GGA-PBE run on LaCu in Pm-3m, (110) surface finished: surface energy σ = 0.74 J m-2
r²SCAN run on HfZrO2 in P-6, no. 174, (11-20) surface plane finished: surface energy σ = 1.79 J m-2
r²SCAN+rVV10 run on NbOBr2F in Cmcm, no. 63 finished: volume per atom = 23.9 Å³ per atom
r²SCAN run on Lu2YPt in Pnma, no. 62 finished: net magnetic moment μ = 0.11 μB per atom
the study of doping limits (r²SCAN+rVV10, against HSE06's band edges) run on BaCa3Te4 in R-3m, no. 166 finished: p-type doping limit above the VBM = -0.75 eV, E_CBM − E_pin for n-type doping = -1.10 eV, larger of the n-type and p-type doping limits = -0.75 eV
r²SCAN run on rutile MgF2 in P4_2/mnm, no. 136 finished: K_0 = 105 GPa; vs expt.: bulk modulus = 99.57 GPa (rutile, polycrystal, 298 K, isothermal, ultrasonic pulse)
r²SCAN+rVV10 run on KYTiO4 in P-42_1m, no. 113 finished: calculated density = 4.27 g/cm3, energy relative to the most stable decomposition products = -18 meV atom⁻¹, cohesive energy E_c = 6.43 eV/atom
r²SCAN run on Mg10Pd9Au2 in I4/mmm, no. 139, (110) surface plane finished: WF = 4.20 eV
r²SCAN+rVV10 run on alpha-Pb3V2O8 in C2, no. 5 finished: volume per atom = 14.8 Å³ per atom; vs expt.: Pb3V2O8 (R-3m): volume = 16.27 Å³/atom (diffraction)
LDA run on MgPd2Ga2Sn in R3m, no. 160 finished: volume per atom = 18.3 Å³ per atom
GGA-PBE run on C16 Zr2Rh, (211) surface plane finished: WF = 3.91 eV
r²SCAN ΔSCF with a full core hole run on H2N–Si–NH–Si–F dimers finished: right-atom Si 2p BE shift = 1.63 eV
r²SCAN+rVV10 run on BaSnOI2 in C2/m, no. 12 finished: net magnetic moment μ = 0.00 μB per atom
RPBE against the same mixture run on LaCo4B4 in P42/n, compare: mixture finished: energy above the competing-phase mixture (RPBE) = -65 meV atom⁻¹
GGA-PBE run on hexagonal close-packed Re, (10-11) surface plane finished: WF = 4.96 eV; vs expt.: work function = 5.36 eV ((10-11) face, clean, annealed below 800 K, second of two surface structures; flat facet may raise measured value, probe-hole field emission)
HSE run on CsCaP in P4/nmm, no. 129 finished: calculated minimum vertical gap between the valence and conduction bands = 2.62 eV
VASP (PBEsol with hybrid band edges) run on GaSb grown at 600 °C (anion share 0.5) with Sn at a doping level of 10^17.4 cm⁻³ finished: log₁₀(p/cm⁻³) = 18.22, base-10 logarithm of the compensating charge per cubic centimeter = 15.33, dopant chemical potential relative to saturation = -0.653 eV
Our DFT code (r²SCAN) run on (Al, Si)-codoped GeO2 (10^15.3 and 10^17.8 cm⁻³, respectively) grown at 1000 °C with anion share 1 under a hydrogen partial pressure of 10^0 bar and post-annealed at 950 °C (remark: hydrogen from H2 or its compound with the anion, whichever gives it the lower chemical potential; an upper limit) finished: base-10 logarithm of the compensating charge per cubic centimeter = 12
r²SCAN+rVV10 run on defect chalcopyrite ZnGa2Se4, (102) surface plane, atoms: as cut finished: semilocal ionisation potential IP = E_vac − E_V = 5.73 eV, EA (semi-local DFT) = 3.67 eV
r²SCAN run on La2BiO2 in I4/mmm, no. 139, (001) surface plane finished: WF = 5.18 eV
VASP (PBEsol) run on GaSb:Si,O ([Si] = 10^16.5 cm⁻³, [O] = 10^17.5 cm⁻³) grown at 700 °C with anion share 0.5 finished: log₁₀(p/cm⁻³) = 19.55, dopant chemical potential relative to saturation = 0.982 eV
r²SCAN+rVV10 run on Pb2I3Br in P3m1, no. 156 finished: E_f = -0.80 eV/atom
PBEsol barriers and modes in the five-frequency model run on dilute Tl in Cu (237 °C, +0.5 GPa) (remark: positive pressure is hydrostatic tension) finished: solute diffusion coefficient as log₁₀ D (D in cm²/s) = -19.34
r²SCAN run on Ti2W2C3 in C2/m, no. 12, interstitial He (He_i) finished: interstitial helium binding energy = -4.01 eV, volume occupied by a single inserted He atom = 5.9 Å^3, total magnetic moment of the cell with one extra He atom relative to the pristine cell = 0.00 μ_B